r2SCANh gives Cs2PdAs2 (space group Cmcm) a theoretical min. direct gap of 1.86 eV, a theoretical electronic band gap E_g with SOC included of 1.54 eV, a density ρ of 5.05 g/cm³ and an energy relative to competing phases of -98 meV/atom.
DFT-HSE06 gives Rb3I2Br (space group Immm) a theoretical min. direct gap of 4.92 eV and a theoretical electronic band gap E_g with SOC included of 4.62 eV.
DFT-HSE06 gives Cu3NbTe2Se2 (space group Cmm2) a theoretical min. direct gap of 2.12 eV.
DFT-HSE06 gives PtGeSe (space group Pca21) a theoretical min. direct gap of 1.53 eV and a theoretical electronic band gap E_g with SOC included of 0.90 eV.
DFT-HSE06 predicts that ZnIn2TeS3 (space group P2/m) has a theoretical min. direct gap of 1.65 eV.
DFT-HSE06 gives BiTiNbO6 (space group Pna21) a theoretical min. direct gap of 3.70 eV and a theoretical electronic band gap E_g with SOC included of 3.57 eV.
DFT-HSE06 predicts that Ba3Al3N5 (space group P-1) has a theoretical min. direct gap of 2.94 eV.
r2SCAN+rVV10 gives CuMgO2 (space group Cmme) a theoretical min. direct gap of 0.63 eV.
HSE06+D3 predicts that BaCdPF (space group P4/nmm) has a theoretical min. direct gap of 1.85 eV, a theoretical electronic band gap E_g with SOC included of 1.82 eV, a density ρ of 5.82 g/cm³ and an energy relative to competing phases of -8 meV/atom.
DFT-HSE06 gives ordered AlSb0.5As0.5 (space group I-42d) a theoretical min. direct gap of 1.83 eV.
DFT-HSE06 gives CsK2Sc(PO4)2 (space group P-3m1) a theoretical min. direct gap of 6.33 eV.
DFT-HSE06 predicts that Na2Cd3Cl8 (space group R-3m) has a theoretical min. direct gap of 5.09 eV.
In experiments on CaSnO3 (R-3), the band gap is 4.4 eV (powder, optical absorption). DFT-HSE06 gives ilmenite-type CaSnO3 a theoretical min. direct gap of 5.06 eV and a theoretical electronic band gap E_g with SOC included of 4.79 eV.
HSE06+D3 gives Ag3InGa2Te6 (space group I-4) a theoretical min. direct gap of 1.31 eV, a theoretical electronic band gap E_g with SOC included of 1.08 eV, a density ρ of 6.15 g/cm³ and an energy relative to competing phases of 1 meV/atom.
DFT-HSE06 predicts that Cu2InAlSeS3 (space group P1) has a theoretical min. direct gap of 1.93 eV, a density ρ of 4.42 g/cm³ and an energy relative to competing phases of 24 meV/atom.
DFT-HSE06 gives SrBi2O6 (space group P-31m) a theoretical min. direct gap of 2.95 eV.
DFT-HSE06 predicts that Pr2H4Te (space group R-3m) (remark: 4f levels left out) has a theoretical min. direct gap of 2.25 eV and a theoretical electronic band gap E_g with SOC included of 1.96 eV.
PBE0 gives Ca2Ga2O2Se3 (space group P-3m1) a theoretical min. direct gap of 1.42 eV, a density ρ of 4.09 g/cm³ and an energy relative to competing phases of 59 meV/atom.
r2SCAN+rVV10 predicts that SbPO2F6 (space group P-1) has a theoretical min. direct gap of 5.62 eV.
DFT-HSE06 gives CaY2S4 (space group Pnma) a theoretical min. direct gap of 2.46 eV and a theoretical electronic band gap E_g with SOC included of 2.45 eV.
Experiment gives K2ZrO3 (Pnma) a density of 3.3 g/cm³ (single crystal, X-ray density, X-ray diffraction). DFT-HSE06 gives K2ZrO3 (space group Pnma) a theoretical min. direct gap of 5.22 eV, a theoretical electronic band gap E_g with SOC included of 5.21 eV, a density ρ of 3.34 g/cm³ and an energy relative to competing phases of -30 meV/atom.
DFT-HSE06 gives Cu2CdSnTeSe3 (space group Cm) a theoretical min. direct gap of 0.57 eV and a theoretical electronic band gap E_g with SOC included of 0.47 eV.
DFT-HSE06 gives α-LaB3O6 a theoretical min. direct gap of 7.41 eV and a theoretical electronic band gap E_g with SOC included of 7.42 eV.
DFT-HSE06 predicts that chalcopyrite CuBSe2 (space group I-42d) has a theoretical min. direct gap of 2.39 eV and a theoretical electronic band gap E_g with SOC included of 2.35 eV.